Within DFT-PBEsol, NbZr2O6 (space group P-3m1) is found to have a bulk modulus K of 262 GPa. Within DFT-PBE, TaNb3W4Mo4 (space group Cm) (+3% uniaxial strain along [100]) is found to have a ΔE vs. the undeformed cell of 11.14 meV per atom and an axial stress under uniaxial loading (tensile positive) of 6.800 GPa. Ba2CaTeO6 (space group I4/m) was studied in DFT-PBE (remark: without LO-TO splitting), where its highest optical phonon frequency at Γ equals 701 cm^-1. In experiments on Ba2CaTeO6 (Fm-3m), the highest zone-centre phonon is 748 cm⁻¹ (powder, Raman). Within DFT-PBE, MnFePtCo (space group Pmmm) (+1% biaxial strain in the (100) plane, other dimensions held) (remark: doubtful) is found to have a magnetization M of 0.0 μB per atom. Within DFT (LDA), ZrTiO4 (space group Cm) (+3% biaxial strain in the (001) plane, other dimensions held) is found to have a hole effective mass (harmonic mean over directions) of 1.540 m₀. Pb2BiTaO6 (space group P4/mmm) was studied in MACE-MPA-0 (machine-learned potential) (remark: without LO-TO splitting), where its highest optical phonon frequency at Γ equals 759 cm^-1. WCoNiPdSi8 (space group R3m) was studied in PET-OMat-S (machine-learned potential), where its bulk modulus K equals 149 GPa. Ga3AlPAs3 (space group Cm) (+1.6% biaxial strain in the (010) plane) was studied in SevenNet-l3i5+D3(BJ) (machine-learned potential), where its ΔE vs. the undeformed cell equals 4.521 meV per atom and its average of the two in-plane principal stresses (tension taken as positive) equals 2.036 GPa. Within DFT (LDA), TaNbVC2 (space group R3m) (remark: doubtful: it includes the strain energy of another functional's geometry) is found to have a formation energy per atom of -0.6 eV atom⁻¹. Ti3MoSi3Ge (space group Pmm2) (+0.8% biaxial strain in the (100) plane) was studied in DFT-PBEsol, where its calculated energy gap equals 0.0 eV. Within DFT-r2SCAN, a two-dimensional structure of Sb2S3 (+2.25% biaxial strain in its plane) is found to have an IP of 5.6 eV. Within SevenNet-0 (machine-learned potential), NbAs (space group I41md) (on the lattice of NbP) is found to have a lowest optical-branch frequency at the BZ center (negative for an imaginary mode) of 113.2 cm^-1. Within SevenNet-0+D3(BJ) (machine-learned potential), Hf2ZrS6 (space group R-3) (-1% biaxial strain in the (0001) plane) is found to have an atomic volume of 21 Å3/atom. CaCu5-type LaNi5 (at 16 GPa) was studied in SevenNet-l3i5 (machine-learned potential), where its atomic volume equals 13 Å3/atom. When LaNi5 (P6/mmm) at ambient pressure is measured, the volume is 14.42 Å³/atom (diffraction). Zr6Fe16Si7 (space group Fm-3m) was studied in DFT-PBE, where its cell parameter a equals 11.44 Å. In experiments on Zr6Fe16Si7 (Fm-3m), a = 11.53 Å (polycrystal, X-ray powder diffraction). ScAlO3 (space group I4/mcm) (at 4 GPa) was studied in WC, where its atomic volume equals 9 Å3/atom. As measured, ScAlO3 (Pnma) at ambient pressure has a volume of 9.30 Å³/atom (293 K, diffraction). A two-dimensional structure of SnSe2 (on the lattice of WSe2) was studied in DFT-HSE06, where its calculated energy gap equals 0.0 eV. A two-dimensional structure of Ge4P2BrCl (+1.5% uniaxial strain in its plane, at right angles to a shortest lattice vector) was studied in DFT-PBEsol, where its cell parameter a equals 3.693 Å, its unit cell dimension b equals 4.495 Å, its mean nearest-neighbor separation equals 2.462 Å, its distance between the outermost atomic planes equals 8.300 Å, its shortest P–X distance (X in the first shell) equals 2.397 Å and its first-shell P bond distance (max.) equals 2.466 Å. Within PBE+U, GdAg3P3 (space group Cmcm) is found to have a formation energy per atom of -0.2 eV atom⁻¹. Within DFT-PBEsol, Tl2SnPbI6 (space group P4/mmm) is found to have a volumetric mass density of 5.405 g/cc, a mean nearest-neighbor separation of 3.300 Å, a cell parameter a of 8.649 Å, a cell parameter along the c axis of 6.144 Å and a ⟨d⟩ from the Tl site to its 12 NNs of 4.331 Å. Within PBE0, SiSSe (space group P3m1) (on the lattice of GeSSe) is found to have a calculated energy gap of 2.1 eV. Within HSE06@PBE, KLaSiS4 (space group P21/m) (-1.2% biaxial strain in the (001) plane) is found to have a calculated lowest direct band-gap energy E_dir of 3.728 eV. TiGeSi2N4O2 (space group P1) (+2.4% uniaxial strain along [010], other dimensions held) was studied in DFT-PBEsol, where its axial stress under uniaxial loading (tensile positive) equals 5.061 GPa. hexagonal-diamond Ge (space group P63/mmc) (+2.4% biaxial strain in the (10-10) plane) was studied in DFT-HSE06 (remark: doubtful: the step to a band edge, which was taken from another method's bands, may not hold here), where its calculated energy gap equals 0.0 eV. TiSi2O6 (space group C2) was studied in DFT-PBE (remark: without LO-TO splitting), where its highest optical phonon frequency at Γ equals 1086 cm^-1. Within DFT-r2SCAN, Fe2PdMn (space group P3m1) (+2% biaxial strain in the (0001) plane, other dimensions held) (remark: not the ground state) is found to have a N(E) within ~0.2 eV of EF of 0.811 states/eV per atom, a Fermi velocity averaged over the Fermi surface of 2.981 10⁵ m/s, a spin polarization ratio near the Fermi energy of -64.24 % and a maximum local spin moment of 3.461 μ_B. InBi (space group Pm-3m) was studied in PW91 (remark: doubtful: it includes the strain energy of another functional's geometry), where its E − E(F-43m) equals 71.21 meV per atom. Within PET-OMAD-S (machine-learned potential), zinc-blende GaBi (+1% uniaxial strain along [110]) is found to have an atomic volume of 32 Å3/atom. InGaS2 (space group P4/mmm) was studied in DFT-r2SCAN, where its N(E) within ~0.2 eV of EF equals 0.338 states/eV per atom, its Hill-averaged shear modulus GH equals 29.03 GPa, its VRH Young's modulus equals 76.42 GPa, its elastic modulus C11 equals 107.3 GPa, its elastic modulus C12 equals 53.60 GPa and its elastic modulus C13 equals 41.03 GPa. SiSn (space group R3m) (-1.5% uniaxial strain along [11-20]) was studied in LAK, where its N(E) within ~0.2 eV of EF equals 0.064 states/eV per atom, its ΔE vs. the undeformed cell equals 1.979 meV per atom and its axial stress under uniaxial loading (tensile positive) equals -1.499 GPa. Li2CoRhO4 (space group C2/m) was studied in DFT (LDA) (remark: doubtful: it includes the strain energy of another functional's geometry), where its formation energy per atom equals -1.6 eV atom⁻¹. PtAgCuAl (space group Pmmm) (+2% biaxial strain in the (001) plane) was studied in DFT-PBE, where its N(E) within ~0.2 eV of EF equals 0.392 states/eV per atom, its Fermi velocity averaged over the Fermi surface equals 6.688 10⁵ m/s, its ΔE vs. the undeformed cell equals 7.376 meV per atom and its average of the two in-plane principal stresses (tension taken as positive) equals 3.788 GPa.